Calculated properties

Task: estimate the r2SCAN with spin-orbit coupling result for Bi4Po3 [R-3m].
Answer: signed inversion gap at the r2SCAN level (positive if normal, negative if inverted) -0.31 eV

Q: What does DFT (r2SCAN) give for CaCu4Sn2 [I4/mcm]?
A: The net spin moment is 0.00 μB per atom.

Task: estimate the r2SCAN+D4 result for ZrTiN2I2 [Pmm2].
Answer: effective hole mass m_h* along the direction of smallest mass 0.17 mₑ, highest hole effective mass in any crystal direction 1.48 mₑ, splitting between the top two valence bands at the VBM 0.44 eV and average in-plane m_h* 0.30 mₑ

Task: estimate the DFT (r2SCAN) result for KTaWO6 [Cm].
Answer: net spin moment 0.00 μB per atom

Q: What does DFT (r2SCAN) give for Pb2SiN4 [Fd-3m]?
A: The net spin moment is 0.00 μB per atom.

Q: What does hybrid DFT (HSE06) give for CdGe2O5 [P-1]?
A: The calculated min. direct gap is 3.77 eV.

Task: estimate the DFT (r2SCAN) result for ScMgAu3 [I4mm].
Answer: density 12.05 g/cc, ΔE vs. competing phases 81 meV/atom, cohesive energy of the solid 3.89 eV/atom and DOS(E_F) 0.39 per eV per atom

Q: What does r2SCAN+rVV10 give for Sc3RhC4 [Immm]?
A: The formation enthalpy is -0.64 eV/atom.

In experiments on LiOH (P4/nmm), the volume is 9.08 Å³/atom (diffraction).
Task: estimate the HSE06+D3 result for LiOH [P4/nmm].
Answer: V/N 8.2 Å^3/atom

Task: estimate the hybrid DFT (HSE06) result for ZnInSbTe [R3m].
Answer: calculated energy band gap 1.02 eV

Q: What does r2SCAN+rVV10 give for AcGeS [P4/nmm]?
A: The V/N is 26.4 Å^3/atom.

Q: What does optB86b-vdW give for Tl2P2S6 [Immm]?
A: The formation enthalpy is -0.35 eV/atom.

Task: estimate the r2SCAN+rVV10 result for Ba2Sb3 [Immm].
Answer: V/N 35.7 Å^3/atom

Q: What does DFT (r2SCAN) give for TcSn2 [I4/m]?
A: The density is 9.28 g/cc, the cohesive energy of the solid is 4.25 eV/atom and the DOS(E_F) is 0.405 per eV per atom.

Q: What does DFT (r2SCAN) give for K2AgNbO4 [Amm2]?
A: The V/N is 16.4 Å^3/atom.

Q: What does hybrid DFT (HSE06) give for Pb2LuSbO6 [C2/c]?
A: The calculated min. direct gap is 3.94 eV.